monoclinic Cd8 Se3 Te5 (Pm), uniaxial strain ∥ [010]: -2.4%
functional: bond-order (force field)
volume per atom: 31.2 Å^3/atom

RuIrSe4 (P2/m)
functional: rVV10
volume per atom: 20.9 Å^3/atom

Ni3Cu3Sn2 (Pm), +0.75% uniaxial strain along [001]
functional: MACE-MPA-0 (machine-learned potential)
volume per atom: 13.6 Å^3/atom

trigonal Cs1 Na1 O4 Se1 (P3̄m1)
functional: MACE-MPA-0+D3(BJ) (machine-learned potential)
volume per atom: 17.7 Å^3/atom

monoclinic As2 Nb3 P2 Ta1 (Cm), (010) in-plane biaxial strain of +0.75%
functional: PBEsol
volume per atom: 16.4 Å^3/atom

orthorhombic Hf1 N3 Zr2 (Immm)
functional: PET-OMat-S (machine-learned potential)
volume per atom: 12.0 Å^3/atom

orthorhombic Ge1 O8 Si3 (Cmmm), (001) in-plane biaxial strain of +1.6%
functional: LDA
volume per atom: 8.3 Å^3/atom

rhombohedral Lu1 O3 Sc1 (R3̄c)
functional: PBE
volume per atom: 13.4 Å^3/atom

hexagonal Al1 C2 Ta3 (P6₃/mmc), (0001) in-plane biaxial strain of +1%
functional: PBEsol
volume per atom: 13.2 Å^3/atom
measured: unstrained Al1 C2 Ta3 (P63/mmc): volume 13.32 Å³/atom (293 K, diffraction)

rhombohedral Fe1 O3 Sc1 (R3̄)
functional: PBE
volume per atom: 11.1 Å^3/atom

trigonal Bi1 Ga2 Lu1 O6 (P3̄m1)
functional: SevenNet-l3i5 (machine-learned potential)
volume per atom: 13.0 Å^3/atom

GaAl4As5 (Imm2), +1% uniaxial strain along [001]
functional: LDA
volume per atom: 22.5 Å^3/atom